{"compound": "ordered RbAuSe₁.₅S₀.₅", "space_group": "Amm2", "method": "LDA", "formation enthalpy [eV per atom]": -0.60}
{"compound": "CuSn₂", "space_group": "I4/mcm", "method": "r2SCAN", "formation enthalpy [eV per atom]": 0.16}
{"compound": "Ga₄IrPdLa₂", "space_group": "Amm2", "method": "HSE06", "formation enthalpy [eV per atom]": -0.85}
{"compound": "NiCu₂I₄", "space_group": "I4̄2m", "method": "WC", "remark": "doubtful: it includes the strain energy of another functional's geometry", "formation enthalpy [eV per atom]": -0.26}
{"compound": "NbHf", "space_group": "Fd3̄m", "method": "MACE-MPA-0 (machine-learned potential)", "formation enthalpy [eV per atom]": 0.11}
{"compound": "VRu5", "space_group": "Cmmm", "method": "HSE06", "formation enthalpy [eV per atom]": -0.02}
{"compound": "CuAu-type InCuS₂", "experiment": "InCuS2 (I-42d): formation enthalpy -222 kJ/mol, or -0.574 eV per atom (give or take 0.034, from 902 to 1,110 K, by Knudsen-cell mass spectrometry)", "method": "PET-OMat-S+D3(BJ) (machine-learned potential)", "formation enthalpy [eV per atom]": -0.55}
{"compound": "Cu3AlGa2O6", "space_group": "C2/m", "method": "PBEsol", "formation enthalpy [eV per atom]": -1.62}
{"compound": "TaMoRu4Rh2", "space_group": "P4/mmm", "method": "LAK", "remark": "doubtful: it includes the strain energy of another functional's geometry", "formation enthalpy [eV per atom]": -0.18}
{"compound": "ordered Cs₀.₅Rb₀.₅CaAs", "space_group": "P4mm", "method": "r2SCAN", "formation enthalpy [eV per atom]": -1.05}
{"compound": "CdSnGe2O6", "space_group": "R3", "method": "HSE06", "remark": "doubtful: it includes the strain energy of another functional's geometry", "formation enthalpy [eV per atom]": -1.43}
{"compound": "Sn2GeSiO8", "space_group": "C2/m", "method": "r2SCAN", "formation enthalpy [eV per atom]": -2.01}
{"compound": "PbSr₂S₄", "space_group": "P2₁/m", "method": "r2SCAN+rVV10", "formation enthalpy [eV per atom]": -1.47}
{"compound": "HfGeO4", "space_group": "I-4m2", "method": "LDA", "remark": "doubtful: it includes the strain energy of another functional's geometry", "formation enthalpy [eV per atom]": -2.82}
{"compound": "YAcRb₂Te₄", "space_group": "P2/m", "method": "PBEsol", "formation enthalpy [eV per atom]": -1.41}
{"compound": "ordered MgSe₀.₅Te₀.₅", "space_group": "R3̄m", "method": "r2SCAN", "formation enthalpy [eV per atom]": -1.19}
{"compound": "TaZr₅Si₄", "space_group": "P4/m", "method": "LDA", "formation enthalpy [eV per atom]": -0.92}
{"compound": "Ta₂W₃C₅", "space_group": "P6̄m2", "method": "HSE06", "formation enthalpy [eV per atom]": -0.23}
{"compound": "CuSiAsSe", "space_group": "R3m", "method": "HSE06", "formation enthalpy [eV per atom]": -0.27}
{"compound": "InCaGeH", "space_group": "P3m1", "method": "LAK", "formation enthalpy [eV per atom]": -0.33}
{"compound": "Sn₃In₃Ni₂Sr₂", "space_group": "C2", "method": "MACE-MPA-0 (machine-learned potential)", "formation enthalpy [eV per atom]": -0.39}
{"compound": "Ga₂V₂Y", "space_group": "I4/mmm", "method": "LDA", "formation enthalpy [eV per atom]": -0.32}
{"compound": "Sr3CaHg2Ge2", "space_group": "P-4m2", "method": "MS-B86bl", "formation enthalpy [eV per atom]": -0.58}
{"compound": "NaAlNH", "space_group": "P63mc", "method": "HSE06", "formation enthalpy [eV per atom]": -0.72}